DFT results

Formula & Symmetry & System & Method & Remark & Result & lab value \\
\hline
skutterudite Fe$_{4}$CeP$_{12}$ & - & - & r²SCAN+rVV10 & - & spin moment of Ce 0.00 μB & - \\
orthorhombic SiP & Cmc2$_{1}$, No. 36 & on the r2SCAN+rVV10 structure & QSGW with the vertex & - & calculated band gap 2.12 eV & band gap 1.71 eV \\
cubic Al$_{2}$Co$_{3}$Si$_{3}$O$_{12}$ & Ia$\bar{3}$d, No. 230 & - & PBE0 & - & lattice constant a 11.448 Å & a = 11.46 Å (diffraction) \\
RbH2PO4 & I-42d & - & optB86b-vdW & - & lattice constant a 7.550 Å; lattice constant c 7.241 Å & a = 7.58, c = 7.28 Å (H2_2 (KH2PO4 type)) \\
YInO3 & P63cm & - & r²SCAN+D3 & of the electrons alone, at long wavelengths & refractive index 2.01; birefringence 0.0273 & - \\
rhombohedral Sn$_{2}$Na$_{3}$ClF$_{6}$ & R$\bar{3}$c, No. 167 & - & revPBE & - & formation energy -2.30 eV/atom & - \\
CaIrO3 & Cmcm & - & r²SCAN+D3 & - & spin moment of Ir 0.41 μB & - \\
B1 BaSe & - & - & BEEF-vdW & without LO-TO splitting & highest zone-center phonon 99 cm-1 & highest zone-centre phonon 100 cm⁻¹ (infrared reflection TO mode) \\
Ga2Sn2S5 & Pna21 & - & vdW-DF3-opt2 & - & lattice constant a 12.417 Å; lattice constant b 6.228 Å; lattice constant c 10.900 Å & a = 12.41, b = 6.22, c = 10.88 Å (diffraction, on the paper's own axes) \\
TiAl3-type Pd$_{3}$Ta & - & - & r²SCAN-L & - & volume 15.5 Å³/atom & volume 15.01 Å³/atom (diffraction) \\
Cs4Ge(P2Se6)2 & Pca21 & - & revPBE & it relaxed far from the starting structure & calculated band gap 1.59 eV & Cs4Ge(P2Se6)2 (orthorhombic): band gap 2.0 eV \\
cubic IrBaO$_{3}$ & Pm$\bar{3}$m, No. 221 & - & DFT (PBE) & - & magnetic moment 0.00 μB/atom & IrBaO3 (9-layer polytype, C2/m): saturation moment per atom 0.006 μB (5 K, magnetisation) \\
BiCu$_{3}$O$_{8}$Se$_{2}$Cl francisite & - & on the r2SCAN+rVV10 structure & r²SCAN+rVV10 with independent particles and HSE06's gap & - & electronic permittivity 4.01 & - \\
rhombohedral AlPrO$_{3}$ & R$\bar{3}$c, No. 167 & - & revPBE+D3 & - & bulk modulus 190 GPa & - \\
α-quartz-type GaAsO$_{4}$ & - & - & rVV10, Reuss's bound, as under hydrostatic pressure & - & bulk modulus 36 GPa & - \\
spinel Cr$_{2}$CdSe$_{4}$ & Fd$\bar{3}$m, No. 227 & - & AM05 & - & longitudinal speed of sound 4.30 km/s; transverse speed of sound 2.12 km/s; Debye temperature 252 K & Debye temperature 360 K (spinel, 90 K) \\
diopside (MgCaSi$_{2}$O$_{6}$) & C2/c, No. 15 & - & r²SCAN+D3 & - & isotropic shear modulus 76.5 GPa; isotropic Young's modulus 189 GPa; isotropic Poisson's ratio 0.239; elastic constant C11 225 GPa; elastic constant C12 79.8 GPa; elastic constant C13 62.8 GPa & shear modulus 63.7 GPa (diopside), Young's modulus 160.3 GPa (diopside, isotropic mean value for mineral), Poisson's ratio 0.26 (diopside, polycrystal, quasi-isotropic average) \\
δ-PbCsI$_{3}$ & Pnma, No. 62 & - & RPBE & - & calculated band gap 2.69 eV & - \\
monoclinic FeCaSi$_{2}$O$_{6}$ & C2/c, No. 15 & - & vdW-DF3-opt2 & - & isotropic shear modulus 59.4 GPa; isotropic Young's modulus 154 GPa; isotropic Poisson's ratio 0.292; elastic constant C11 234 GPa; elastic constant C12 95.1 GPa; elastic constant C13 71.8 GPa & shear modulus 61 GPa (hedenbergite, single crystal, 298 K, isotropic average) \\
AlB2-type ZrB$_{2}$ & - & - & DFT (PBE) & - & volume 10.3 Å³/atom & volume 10.18 Å³/atom (diffraction) \\
tetragonal Sn$_{2}$Rh & I4/mcm, No. 140 & - & revPBE & - & formation energy -0.36 eV/atom & - \\
tetragonal Na$_{3}$SbS$_{4}$ & P$\bar{4}$2$_{1}$c, No. 114 & - & r²SCAN+D3 & - & highest phonon at Γ with LO-TO splitting 406 cm⁻¹ & - \\
CuFeS2 & I-42d & - & DFT (LDA) & - & volume 15.9 Å³/atom & volume 18.22 Å³/atom (diffraction) \\
PtAs2 & Pa-3 & - & r²SCAN0 & - & volume 17.6 Å³/atom & volume 17.70 Å³/atom (diffraction) \\
monoclinic TaYSr$_{2}$O$_{6}$ & P2$_{1}$/c, No. 14 & - & PBE+D3 & - & volume 14.1 Å³/atom & volume 14.04 Å³/atom (293 K, diffraction) \\
GdMnO3 & Pnma & - & hybrid DFT (HSE06) & - & volume 11.6 Å³/atom & volume 11.59 Å³/atom (diffraction) \\
tetragonal LuLiF$_{4}$ & I4$_{1}$/a, No. 88 & - & r²SCAN0 & - & bulk modulus 96 GPa & bulk modulus 85 GPa (scheelite, 298 K, Birch-Murnaghan fit, synchrotron powder XRD) \\
fluorite-type LaH$_{2}$ & Fm$\bar{3}$m, No. 225 & - & r²SCANh & - & lattice constant a 5.666 Å & a = 5.669 Å (X-ray powder camera) \\
joegoldsteinite (Cr$_{2}$MnS$_{4}$) & - & - & BEEF-vdW & - & spin moment of Mn 4.05 μB; spin moment of Cr 2.79 μB & ordered moment 4.7 μB (powder, for Mn, 4.2 K, neutron diffraction), ordered moment 3 μB (for Cr, at 4.2 K, by neutron diffraction) \\
cubic BaB$_{6}$ & Pm$\bar{3}$m, No. 221 & - & RPBE & - & isotropic shear modulus 125 GPa; isotropic Young's modulus 287 GPa; isotropic Poisson's ratio 0.151; elastic constant C11 368 GPa; elastic constant C12 22.3 GPa; elastic constant C13 22.3 GPa & Young's modulus 385 GPa (CaB6 type) \\
tetragonal CdTl$_{4}$I$_{6}$ & P4/mnc, No. 128 & - & HSE06, corrected for spin-orbit coupling & - & calculated least direct gap 2.49 eV & band gap 2.8 eV \\
B3 BeTe & - & - & BLYP & - & volume 23.8 Å³/atom & - \\